First-principles data

Mg2Cd2Zn3O7 in R3m / BLYP+D3 / formation energy from the elements: -1.86 eV/atom
InBr, atomically thin sheet / DFT (PBEsol) / calculated Eg (direct): 2.345 eV
ordered Bi2S1.5Te1.5, atomically thin sheet / DFT (PBE) / calculated band gap Eg: 0.92 eV
NiAl3 in R-3m / DFT (PBE) / DOS near EF (about ±0.2 eV): 0.312 states/eV per atom / average Fermi velocity: 6.858 10⁵ m/s
1T-PtSe2 in P-3m1 / DFT-LDA / mean atomic volume: 19.2 Å³ per atom [measured: volume = 20.18 Å³/atom (diffraction)]
ordered Ga0.5Al0.5N in P3m1 / HSE06@PBE / calculated band gap Eg: 3.89 eV
In4Ga2P3As3 in Cm, +3% (001) biaxial strain / DFT-LDA / strain energy: 18.00 meV atom⁻¹ / average in-plane stress (tensile positive): 3.868 GPa
GaTe, atomically thin sheet, -1% in-plane biaxial strain / r2SCAN+rVV10 / harmonic mean of the directional hole effective masses: 2.104 m_0